DFT results

formula	space group	case	experiment	functional	remark	ΔEf [eV atom⁻¹]
TaW4Mo5	P4/mmm	-	-	mBEEF	doubtful: it includes the strain energy of another functional's geometry	-0.1
Y4ScCu5	P4/mmm	-	-	DFT (PBEsol)	-	-0.2
CsSnSb	C2/m	-	-	vdW-DF3-opt1	doubtful: it includes the strain energy of another functional's geometry	-0.4
ScBiSb2Se6	Cm	atomically thin sheet, number of layers: 1	-	DFT-LDA	doubtful: it includes the strain energy of another functional's geometry	-0.6
trirutile-type nickel tantalate	-	-	-	WC	doubtful: it includes the strain energy of another functional's geometry	-2.5
Y2AuSi2	P4/mbm	-	-	DFT-LDA	doubtful: it includes the strain energy of another functional's geometry	-0.9
MgPb7Se8	C2/m	-	-	r2SCAN+rVV10	doubtful: it includes the strain energy of another functional's geometry	-0.8
MgSc6Sn	P-6m2	-	-	AM05	doubtful: it includes the strain energy of another functional's geometry	-0.2
CuAg3Hg2Si2S8	P1	-	-	optPBE-vdW	doubtful: it includes the strain energy of another functional's geometry	-0.4
Ba3La4O9	R3	-	-	HSE06 hybrid DFT	-	-3.2
FeRu3Al12	Amm2	-	-	DFT-LDA	doubtful: it includes the strain energy of another functional's geometry	-0.4
MnPtRhPd6	Cm	-	-	r2SCAN meta-GGA	not the ground state	-0.2
Gd2CoAl4Ge2	I4/mmm	-	-	r2SCAN meta-GGA	doubtful: it includes the strain energy of another functional's geometry	-0.7
AuPb3	I-42m	-	formation enthalpy -6.399 kJ/mol (298 K, drop solution calorimetry in liquid lead)	HSE06 hybrid DFT	doubtful: it includes the strain energy of another functional's geometry	0.0
GaAl2PSb2	Cm	-	-	HSE06 hybrid DFT	-	-0.4
Ba3NiRu2Ir3Sb5As	P1	-	-	PET-OMat-S (machine-learned potential)	-	-0.5
Y3AlN4	Pm-3m	-	-	r2SCAN meta-GGA	-	-1.6
HfOsAs	P-62m	-	-	MS-B86bl	doubtful: it includes the strain energy of another functional's geometry	-0.6
PtAl3	Pnma	-	-	r2SCAN meta-GGA	-	-0.7
SrMg6Al2	P4/mmm	-	-	r2SCAN meta-GGA	-	-0.1
Nb4SeS7	P3m1	-	-	DFT-LDA	doubtful: it includes the strain energy of another functional's geometry	-1.1
Ta3Nb2VN3	Cm	-	-	DFT-LDA	doubtful: it includes the strain energy of another functional's geometry	-1.2
HfNb2Si2	P4/mbm	-	-	DFT-LDA	doubtful: it includes the strain energy of another functional's geometry	-0.8
BiTe2Br4	P-1	sheet, 1 layer	-	SCAN+rVV10	doubtful: it includes the strain energy of another functional's geometry	-0.5
MoB	Pnma	-	MoB (phase not stated): formation enthalpy -88 kJ/mol	HSE06 hybrid DFT	-	-0.5
Ta3Nb2V2N7	P3m1	-	-	DFT (PBEsol)	-	-1.3
B4PN3	Imm2	-	-	rev-vdW-DF2	-	-0.7
PrCu2Si2	I4/mmm	-	-	MACE-MPA-0 (machine-learned potential)	-	-0.6
Ca3Ga2Ge2	Immm	-	-	HSE06 hybrid DFT	doubtful: it includes the strain energy of another functional's geometry	-0.6
AgInTe2 (silver indium ditelluride)	I-42d	-	formation enthalpy -123 kJ/mol	PET-MAD-S 1.6 (machine-learned potential)	-	-0.4
TiP2O6F2	P-3	atomically thin sheet, number of layers: 1	-	rVV10	-	-2.6
SrCaCu4O4	I-4m2	-	-	r2SCAN meta-GGA	-	-1.5